Calculated properties

1. Cs2PdSe8 (I41/acd): DFT-PBE unit cell dimension a 15.385 angstrom, unit cell dimension c 13.560 angstrom
2. chalcopyrite manganese germanium phosphide: PBE0 V/N 21 Å³/atom
3. rocksalt calcium monotelluride (Fm-3m): r²SCAN0 C33 91.4 GPa, C44 21.5 GPa, C66 21.5 GPa
4. A15 Mo3Al (Pm-3n): MS2 V/N 15 Å³/atom
5. K4Nb2S11 (Pca21): rVV10 V/N 26 Å³/atom; vs measured: volume 25.87 Å³/atom (293 K, diffraction)
6. antifluorite dimagnesium plumbide: r²SCAN, at 300 K with vibrations V/N 27 Å³/atom; vs measured: volume 26.62 Å³/atom (diffraction)
7. dilead trioxide (P21/c): BEEF-vdW V/N 17 Å³/atom; vs measured: volume 15.28 Å³/atom (diffraction)
8. Cr3Si (Pm-3n): MS2 unit cell dimension a 4.476 angstrom; vs measured: a = 4.555 Å (A15)